DFT results

With hybrid DFT (HSE06), we obtain for SrAg2GaSn (space group Imm2) an E$_f$ of -0.34 eV atom⁻¹.

With GFN1-xTB (tight binding), we obtain for SiC (space group Imm2, No. 44) a V/N of 12.1 Å^3/atom. In experiments on SiC (R3m), the volume is 10.33 Å³/atom (diffraction).

Calculations on SrSnF$_6$ (space group Fm$\bar{3}$m, No. 225) with DFT (PBEsol) yield a relative permittivity ε$_r$ (electronic contribution, averaged over directions) of 1.877, a directionally averaged long-wavelength refractive index of 1.370 and a refractive index difference n$_e$ − n$_o$ of 0.000.

Calculations on LaAgMo$_2$O$_8$ (space group I$\bar{4}$, No. 82) (at 5 GPa) with DFT (r2SCAN) yield a calculated E$_g$^dir of 2.655 eV.

Calculations on CuPdSn$_8$ (space group C222, No. 21) with DFT (PBEsol) yield an E$_f$ of -0.16 eV atom⁻¹.

With DFT (PBEsol), we obtain for Sc$_2$CoIn (space group P4/mmm, No. 123) (-1% biaxial strain in the (100) plane) a V/N of 18.0 Å^3/atom.

Calculations on Hf2Ge (space group I4/mcm) with TM yield an E$_f$ of -0.79 eV atom⁻¹.

Calculations on Hf$_2$CS MAX phase with hybrid DFT (HSE06) (remark: doubtful: it includes the strain energy of another functional's geometry) yield an E$_f$ of -1.47 eV atom⁻¹.

Calculations on ordered AuPSe$_{1.5}$S$_{0.5}$ (space group P1, No. 1) with DFT (LDA) (remark: doubtful: it includes the strain energy of another functional's geometry) yield an energy relative to the composition-weighted average of AuPS$_2$ and AuPSe$_2$ in their Cm forms of 11.45 meV atom⁻¹.

With PET-OMat-S (machine-learned potential), we obtain for Sr$_3$CeHg$_4$ (space group Im$\bar{3}$m, No. 229) an E$_f$ of -0.47 eV atom⁻¹.

Calculations on ordered In$_{0.2}$Al$_{0.8}$P$_{0.4}$As$_{0.6}$ (space group R3m, No. 160) with DFT (PBEsol) yield a v$_t$ (polycrystal) of 3.219 km s⁻¹ and a Debye temperature from elastic constants of 376.4 K.

With optPBE-vdW, we obtain for Cu$_2$TeBr$_6$ (space group R$\bar{3}$, No. 148) (+1.2% uniaxial strain along [1-100]) an energy difference ΔE with respect to the unstrained lattice of 0.327 meV atom⁻¹ and an axial stress under uniaxial loading (tensile positive) of 0.315 GPa.

With DFT (r2SCAN), we obtain for AgHg$_2$ScSe$_4$ (space group I$\bar{4}$2m, No. 121) an E$_f$ of -0.69 eV atom⁻¹.

With DFT (r2SCAN), we obtain for Co$_2$PdSn$_4$ (space group R$\bar{3}$m, No. 166) a V/N of 18.8 Å^3/atom.

Calculations on MgCd2Se2Te (space group Imm2) with DFT (r2SCAN) yield a V/N of 30.1 Å^3/atom.

Calculations on CoSc3N (space group Pm-3m) with DFT (r2SCAN) (remark: doubtful) yield a total magnetic moment per atom of 0.12 μ_B/atom.

Calculations on CaAu$_3$SnGe (space group P$\bar{6}$m2, No. 187) with hybrid DFT (HSE06) (remark: without LO-TO splitting) yield an ω$_{max}$(Γ) of 168 cm⁻¹.

Calculations on In5P2As3 (space group R3m) with PET-MAD-S 1.6 (machine-learned potential) yield a lowest q = 0 optical phonon frequency ν$_{opt}$ (minus sign if imaginary) of 32.17 cm⁻¹, an average κ$_L$ at 300 K of 25.28 W/(m K), a phonon thermal conductivity κ$_{ph}$ in the plane normal to c at 300 K of 26.62 W/(m K), a lattice contribution to the c-axis thermal conductivity at 300 K of 22.61 W/(m K) and an isotropic average of the lattice thermal conductivity tensor at 300 K in the absence of isotopic disorder of 25.33 W/(m K).

Calculations on As$_2$S$_5$ (space group Fdd2, No. 43) with PET-MAD-S 1.6 (machine-learned potential) yield a Hill-averaged shear modulus G$_H$ of 4.39 GPa, a polycrystalline Young's modulus (Hill) of 10.55 GPa, a ν$_H$ of 0.201, a polycrystalline P-wave velocity of 2.202 km s⁻¹, a v$_t$ (polycrystal) of 1.347 km s⁻¹ and a Debye temperature from elastic constants of 141.9 K. In the lab, As2S5 (amorphous) shows a longitudinal speed of sound of 2.22 km/s.

With DD-r2SCANH, we obtain for KNbO3 (space group Amm2) (-0.8% biaxial strain in the (010) plane) a calculated E$_g$^dir of 5.092 eV.

Calculations on V$_4$Fe$_5$CoAl$_2$ (space group I4/mmm, No. 139) with AM05 yield a total magnetic moment per atom of 0.22 μ_B/atom.

Calculations on ScTiRe4 (space group F-43m) with r2SCAN+rVV10 yield an E$_f$ of -0.25 eV atom⁻¹.

With PET-MAD-S 1.6 (machine-learned potential), we obtain for AlB$_4$N$_5$ (space group I$\bar{4}$, No. 82) a B$_0$ of 368 GPa.

With DFT (r2SCAN), we obtain for ZnCoB (space group P4/nmm) an E$_f$ of -0.01 eV atom⁻¹.